{"compound": "Ir2Si", "space_group": "R-3m", "method": "r²SCAN", "shear modulus [GPa]": 70, "tensile modulus [GPa]": 192}
{"compound": "ScMn2Fe4Sn6", "space_group": "Cmmm", "method": "r²SCAN", "bulk elastic modulus [GPa]": 98}
{"compound": "HgCd2Te2Se", "space_group": "Cmc21", "method": "HSE06", "calculated energy gap [eV]": 1.01}
{"compound": "Zr5AgHg2", "space_group": "P42/mcm", "method": "r²SCAN", "density [g/cm³]": 9.49, "E_hull (compound itself excluded from the hull) [meV/atom]": 45, "cohesive energy [eV per atom]": 4.18, "density of states at the Fermi energy [per eV per atom]": 0.79}
{"compound": "Cr3Ru2CdGe", "space_group": "P4/nmm", "method": "r²SCAN", "density [g/cm³]": 8.68, "E_hull (compound itself excluded from the hull) [meV/atom]": 217, "cohesive energy [eV per atom]": 3.96, "density of states at the Fermi energy [per eV per atom]": 0.62}
{"compound": "Ni2SiO4", "space_group": "Pnma", "method": "r2SCAN+U+rVV10", "shear modulus [GPa]": 82, "tensile modulus [GPa]": 211, "experimental value": "shear modulus 80 GPa (olivine, single crystal, 298 K, isotropic average)"}
{"compound": "lead iodide", "space_group": "Fd-3m", "method": "r2SCAN+rVV10", "mean atomic volume [Å3/atom]": 43.0, "experimental value": "PbI2 (R-3m): volume 41.84 Å³/atom (diffraction)"}
{"compound": "BaCaSiO4", "space_group": "P3", "system": "(0001) slab", "method": "r²SCAN", "remark": "may be polar", "surface energy per unit area [J/m²]": 1.64}